AlB2-type chromium diboride, (0001) biaxial strain, ε∥ = +2%, ε⊥ = 0 by DFT-HSE06 -> D(E) averaged from about 0.2 eV below to about 0.2 eV above EF 0.179 states/eV per atom, spin polarization near EF 4.79 %, maximum site-projected spin moment 2.535 μ_B; vs expt.: unstrained CrB2 (hexagonal C32 (AlB2-type), P6/mmm): ordered moment = 0.5 μB (single crystal, for Cr, neutron scattering)